DFT results

| Formula | Symmetry | System | Method | Result | measured |
|---|---|---|---|---|---|
| HfSn3O8 | C2/m | - | LDA | lattice constant a 9.491 Å; lattice constant b 6.394 Å; lattice constant c 4.745 Å; density 7.643 g/cm³; mean distance to the nearest neighbour 2.048 Å; β of the conventional cell 90.15 ° | - |
| alpha-titanium | - | +1.6% biaxial strain in the (0001) plane | PBEsol | lattice constant a 2.943 Å; lattice constant c 4.534 Å | unstrained Ti (α (hcp), P63/mmc): a = 2.95, c = 4.681 Å (XRD) |
| Ta2Mo2SSe7 | P3m1 | As substituting for Se (site 4 of 7), 14.3% As | r2SCAN+D3(BJ) | lattice constant a 3.374 Å; lattice constant c 25.40 Å; mean distance from the doped site to its 3 nearest neighbours 2.505 Å; change in volume per atom -0.517 % | - |
| rhombohedral PtTe | R-3m | - | rev-vdW-DF2 | lattice constant a 3.986 Å; lattice constant c 20.22 Å; density 11.56 g/cm³; mean distance to the nearest neighbour 2.621 Å; mean spacing of the layers 6.739 Å | a = 3.958, c = 19.819 Å (295 K, powder X-ray diffraction) |
| rhombohedral tungsten(IV) telluride | R3m | - | rev-vdW-DF2 | lattice constant a 3.541 Å; lattice constant c 21.29 Å; density 9.465 g/cm³; mean distance to the nearest neighbour 2.737 Å; mean distance from Te to its 3 nearest neighbours 2.737 Å | WTe2 (orthorhombic, Pmn21): density 9.43 g/cm³ (298 K) |
| wurtzite gallium monophosphide | - | S_{P} center, substituted fraction x = 1/18 | PBEsol | lattice constant a 3.847 Å; lattice constant c 6.281 Å; mean distance from the doped site to its 4 nearest neighbours 2.434 Å; change in volume per atom 0.251 % | - |
| laurionite (HPbOCl) | - | Sb_{Pb} center, substituted fraction x = 1/8 | rev-vdW-DF2 | lattice constant a 7.071 Å; lattice constant b 4.037 Å; lattice constant c 9.785 Å; mean distance from the doped site to its 3 nearest neighbours 2.215 Å; change in volume per atom 0.405 % | - |
| Sn2Ge3Si3 | P1 | - | PBEsol | lattice constant a 4.103 Å; lattice constant b 7.110 Å; lattice constant c 13.57 Å | - |